DFT results

Formula	Symmetry	Case	Functional	Remark	Result	measured
In2GaBN4	Cm	under an applied pressure of 4 GPa	DFT-LDA	-	computed band gap 0.44 eV	-
CoFeB2	Cc	-	r2SCAN meta-GGA	doubtful: it includes the strain energy of another functional's geometry	energy relative to the P21/m order 9.918 meV/atom	-
Ni8CoFe2Mn	Pmmm	-	MACE-MPA-0 (machine-learned potential)	-	volume 11.3 Å³/atom	-
Cu2OSe	C2	-	DFT (PBE)	-	density of states within about 0.2 eV of the Fermi level 0.418 states/eV per atom; mean Fermi velocity 4.820 10⁵ m/s	-
HgCdBr4	P-4m2	-1% (001) biaxial strain	PBE+D3(BJ)	-	volume 33.0 Å³/atom	-
B20 NiSi	P213	+3% uniaxial strain along [110]	DFT (PBE)	-	density of states within about 0.2 eV of the Fermi level 0.329 states/eV per atom; energy relative to the unstrained cell 3.597 meV/atom; uniaxial stress, positive in tension 2.496 GPa	-
TaInAg2O5	P4mm	under an applied pressure of 10 GPa	r2SCAN meta-GGA	-	lattice constant a 3.933 Å; lattice constant c 7.720 Å; density 8.225 g/cm³; mean distance to the nearest neighbour 2.065 Å; shortest distance from Ag to its first shell of neighbours 2.436 Å; longest distance from Ag to its first shell of neighbours 2.611 Å	-
ZnS	P63/mmc	-	DFT (PBEsol)	-	volume 16.0 Å³/atom	ZnS (P63mc): volume 19.81 Å³/atom (diffraction)
PbInSi	P63/mmc	-	LAK	-	density of states within about 0.2 eV of the Fermi level 0.492 states/eV per atom	-
Pt4S4Se3Te	P3m1	-	PET-OMat-S (machine-learned potential)	doubtful: it includes the strain energy of another functional's geometry	formation energy 0.12 eV/atom	-
NbTiCrN3	P3m1	(0001)-plane biaxial strain: -3%, cell clamped out of plane	DFT (PBEsol)	-	mean distance to the nearest neighbour 2.044 Å; shortest distance from N to its first shell of neighbours 2.003 Å; longest distance from N to its first shell of neighbours 2.155 Å	-
AlCsSe2	Fd-3m	-	WC	-	computed smallest direct gap 0.526 eV	-
Bi2SiWO8	Pm	-	rev-vdW-DF2	-	mean distance from the Bi site to its 4 nearest neighbours 2.296 Å	-
Zn3CdMg2O6	P3m1	-	PBE+D3	-	mean electron effective mass 0.22 m_e	-
Zr3N2O3	Cmc21	+2.25% (001) biaxial strain	MACE-MPA-0 (machine-learned potential)	-	energy relative to the unstrained cell 14.02 meV/atom; mean in-plane stress, positive in tension 6.551 GPa	-
Ge2STe	P4/mmm	-	r2SCAN meta-GGA	-	volume 23.4 Å³/atom	-
Cu2GaAlSe4	I-4	+3% uniaxial strain along [100], other dimensions held	PET-OMAD-S (machine-learned potential)	-	energy relative to the unstrained cell 5.246 meV/atom; uniaxial stress, positive in tension 2.593 GPa	-
MoZrSiGe	Pmmm	under an applied pressure of 12 GPa	r2SCAN meta-GGA	-	density of states within about 0.2 eV of the Fermi level 0.483 states/eV per atom; mean Fermi velocity 6.104 10⁵ m/s	-
CdMgSSe	P3m1	+3.6% uniaxial deformation along [11-20], cell otherwise fixed	GLLB-SC	-	hole mass (harmonic mean over directions) 0.562 m_e	-
Ti2SrSnO6	P4/mmm	-	r2SCAN meta-GGA	-	computed band gap 1.22 eV	-
TiHfSi2O8	I-4m2	+2.4% (001) biaxial strain	HSEsol	-	computed smallest direct gap 3.983 eV	-
Cd3Y	Fm-3m	under an applied pressure of 1 GPa	r2SCAN meta-GGA	-	density of states within about 0.2 eV of the Fermi level 0.297 states/eV per atom; mean Fermi velocity 9.082 10⁵ m/s	-
TiSi	Cmmm	-	PBEsol+SOC	-	density of states within about 0.2 eV of the Fermi level 0.536 states/eV per atom	-
MgGeN2	P3m1	-	MS2	-	computed band gap 0.33 eV	MgGeN2 (Pna21): band gap 4.28 eV (film, optical transmittance)
NiMnSb	F-43m	at the lattice parameters of MnPtSb	DFT (PBEsol)	-	density of states within about 0.2 eV of the Fermi level 0.389 states/eV per atom; mean Fermi velocity 5.948 10⁵ m/s; spin polarisation near the Fermi level 49.01 %; largest spin moment on one atom 3.806 μB	unstrained NiMnSb (F-43m): ordered moment 3.85 μB (for Mn, XMCD sum rules)
NiZr3Si4	Pm	-	DFT (PBEsol)	-	density 5.632 g/cm³; mean distance to the nearest neighbour 2.456 Å; lattice constant a 5.110 Å; lattice constant b 3.707 Å; lattice constant c 7.007 Å; β of the conventional cell 98.94 °	-
NiCoGeSi	Pmm2	-2.4% (010) biaxial strain	PET-OMat-S (machine-learned potential)	doubtful: it relaxed to a cell whose proportions differ from the given one's by over 8%	volume 12.1 Å³/atom	-
Al2Ga6TeSe7	P3m1	-0.5% (10-10) biaxial strain	HSE06@PBE	-	computed smallest direct gap 1.299 eV	-
ZnCoCs6Cl10	I-42m	-	MACE-MPA-0 (machine-learned potential)	-	volume 36.6 Å³/atom	-
TiO2	P42/mnm	on the lattice of GeO2	HSE06 hybrid DFT	-	computed band gap 3.48 eV	unstrained TiO2 (rutile, P42/mnm): band gap 3.05 eV (approximate)
TaHf3S3Se5	-	ultrathin sheet, under an in-plane biaxial strain of +1%	r2SCAN meta-GGA	-	work function 5.05 eV	-
LiCl	P63mc	-	DFT (PBE)	-	volume 21.0 Å³/atom	LiCl (Fm-3m): volume 17.00 Å³/atom (diffraction)